DFT results

With SevenNet-0 (machine-learned potential), we obtain for LaGaH4F2 [I4/mmm] a volume of 17 Å³ per atom.
With r²SCAN+rVV10, we obtain for Pb2TiSnO6 [Fm-3m] a volume of 13 Å³ per atom.
Calculations on SbGa5N5As [P3m1] with rev-vdW-DF2 yield a volume of 14 Å³ per atom.
With GGA-PBEsol, we obtain for Mg3Zn3S5Se [P1] (-2.4% strain applied along the [100] axis) a volume of 21 Å³ per atom.
Calculations on Cs3Rb2CuSbAs [R3m] with HSE yield a volume of 40 Å³ per atom.
With AM05, we obtain for LaMnGe [Pmmn] (↑↓↑↓ spin order) a volume of 21 Å³ per atom.
With r²SCAN+rVV10, we obtain for InSnCrH6 [P-6m2] a volume of 11 Å³ per atom.
Measurements on unstrained MoB2 (P6/mmm) find a volume of 8.14 Å³/atom (diffraction). With WC, we obtain for AlB2-type MoB2 (-1.5% isotropic strain within the (11-20) plane) a volume of 8 Å³ per atom.